1. wurtzite gallium antimonide (10-10) in P6₃mc, 14.9 Å film: PET-MAD-S 1.6 (machine-learned potential) surface formation energy 0.5 J/m2
2. NbMn (010) in Cmmm, 6.8 Å film: DFT (PBE) mean nearest-neighbour (NN) spacing 2.585 Å, slab thickness between the outermost nuclei 4.771 Å, shortest interatomic distance d_min 2.564 Å
3. Au₂CuSn₃ in P-3m1: DFT (PBE) DOS near EF (about ±0.4 eV) 0.362 states/eV per atom
4. α-V2O5 in Pmmn, (010) surface, 5.8 Å film: r2SCAN meta-GGA mean nearest-neighbour (NN) spacing 1.701 Å, slab thickness between the outermost nuclei 4.395 Å, shortest interatomic distance d_min 1.599 Å
5. CuCdHf₂O₆ in R3: DFT (PBE) (remark: doubtful: a missing or small moment may come from starting with too little spin, or none) DOS near EF (about ±0.4 eV) 0.410 states/eV per atom, maximum local spin moment 0.000 μ_B
6. Ba₂LaRuO₆ in R-3: optB86b-vdW maximum local spin moment 1.950 μ_B [expt.: Ba2LaRuO6 (P-1): ordered moment = 1.96 μB (powder, for Ru, neutron diffraction)]
7. ordered Ge₀.₈Si₀.₂ (001) in C2/m, 5.5 Å film, hydrogen-capped: DFT-LDA E_vac − E_CBM 3.2 eV
8. Cd₃Se₂Te (11-20) in P3m1, 6.6 Å film: TPSS (remark: doubtful: it includes the strain energy of another functional's geometry) surface formation energy 0.2 J/m2